- C11b Ni2Ta: EAM (force field) (remark: doubtful: it relaxed to a cell whose proportions differ from the given one's by over 8%) minimum optical phonon frequency ω_min at the Γ point (imaginary modes negative) 172.3 cm^-1
- rock-salt MgSe in Fm-3m, +1.5% uniaxial strain along [110]: DFT-PBEsol harmonic mean of the directional hole effective masses 0.335 m_e, Voigt–Reuss–Hill shear modulus 43.31 GPa, polycrystalline Young's modulus (Hill) 105.7 GPa, E_strain 1.438 meV/atom, uniaxial stress σ (positive in tension) 1.493 GPa
- rutile-type O2Os: DFT-PBEsol mean atomic volume 11 Å3/atom [measured: volume = 10.75 Å³/atom (diffraction)]
- CdCo2Ge in Fm-3m: LDA (VWN) magnetic moment per atom 0.1 μ_B/atom